Crystal; Symmetry; Case; Method; Remark; Result; measured
Zr2TaNbN4; P-6m2, No. 187; -; MACE-MPA-0 (machine-learned potential); -; frequency of the lowest Γ-point optical mode (negative values denote imaginary frequencies) 98.40 cm-1; -
In2BP3; I-4m2; -; PBEsol; doubtful: the gap is so narrow that the bands may be inverted; harmonic mean of the directional hole effective masses 0.173 mₑ; -
YB6; Pm-3m, No. 221; -; PET-OMAD-S (machine-learned potential); -; volume per atom 9.7 Å³ per atom; -
MgGeO2; R-3m, No. 166; -; PET-OMAD-S (machine-learned potential); -; "VRH shear modulus G 108.0 GPa; E_VRH 256.2 GPa; second-order elastic constant C11 264.4 GPa; second-order elastic constant C12 69.21 GPa; second-order elastic constant C13 50.88 GPa; second-order elastic constant C33 358.4 GPa"; -
LiNO3; R-3c; -; PBE; -; volume per atom 10.2 Å³ per atom; -
layered LiRhO2; -; -; PBE; without LO-TO splitting; maximum zone-center phonon frequency (no LO-TO splitting) 486 cm-1; -
MoAg; Pmma; -; PBE; without LO-TO splitting; maximum zone-center phonon frequency (no LO-TO splitting) 195 cm-1; -
cubic BP; -; +3% equibiaxial strain in (001), other strain components zero; PBEsol; -; "average nearest-neighbor distance ⟨d_NN⟩ 1.997 Å; d_min(P–first shell) 1.997 Å; longest P–neighbour distance in the first coordination sphere 1.997 Å"; -
AlN; -; at a pressure of 3 GPa; MEAM (force field); -; volume per atom 10.3 Å³ per atom; AlN (P63mc) at ambient pressure: volume 10.43 Å³/atom (diffraction)
WVC2; P-6m2; -; PBEsol; -; volume per atom 11.2 Å³ per atom; -
TaN; P63/mmc, No. 194; -; SCAN; -; "density of states N(E) averaged over approximately E_F ± 0.2 eV 0.150 states/eV per atom; ⟨v_F⟩ 4.362 10⁵ m/s"; -
CaC2; I4/mmm; +2.4% biaxial strain in the (100) plane; r2SCAN; -; frequency of the lowest Γ-point optical mode (negative values denote imaginary frequencies) 228.1 cm-1; -
HfMoCO; P3m1, No. 156; -; r2SCAN; -; "basal-plane ρ_e-ph at 300 K 52.20 μΩ cm; phonon resistivity ρ_ph parallel to c at T = 300 K 1128 μΩ cm; electron mean free path (EMFP) at 300 K 4.292 nm"; -
delta-AuSn; P63/mmc, No. 194; -; PBEsol; -; "ab-plane ρ × λ 10.43 10⁻¹⁶ Ω m²; ρ_0λ along c 12.01 10⁻¹⁶ Ω m²"; -
NiAs-type ScTe; -; -; PBEsol; -; "second-order elastic constant C13 63.91 GPa; second-order elastic constant C33 114.6 GPa; second-order elastic constant C44 68.99 GPa; intraband plasma frequency ω_p (isotropic average) 3.232 eV; intraband plasma energy for polarisation parallel to the basal plane 2.959 eV; unscreened plasma frequency along c 3.718 eV"; -
W3Ag; Pm-3m, No. 221; -; EAM (force field); -; volume per atom 17.6 Å³ per atom; -
LaAlGe; I41md, No. 109; (001) plane strained biaxially by +2.4%; PBEsol; -; relative change in the (001) interplanar spacing -1.412 %; -
AlB2N2P; P3m1; -; BLYP; -; volume per atom 10.1 Å³ per atom; -
Li2ICl; P4/mmm, No. 123; -; PBEsol; -; Debye temperature derived from elastic moduli 263.9 K; -
MgGeP2; I-42d, No. 122; -; PET-OMAD-S (machine-learned potential); -; volume per atom 21.9 Å³ per atom; -
CsYTe2; R-3m, No. 166; -; LDA; -; electron band mass 0.40 mₑ; -
lithium niobite (LiNbO2); -; +1.5% equibiaxial strain in (0001), other strain components zero; GW (G0W0@PBE); -; theoretical band gap 2.33 eV; -
Li2CuSb; F-43m, No. 216; -2% axial strain in the [111] direction; PET-OMat-S (machine-learned potential); -; volume per atom 15.7 Å³ per atom; -
nitratine (NaNO3); -; at a pressure of 5 GPa; SCAN; doubtful; harmonic mean of the directional hole effective masses 6.277 mₑ; -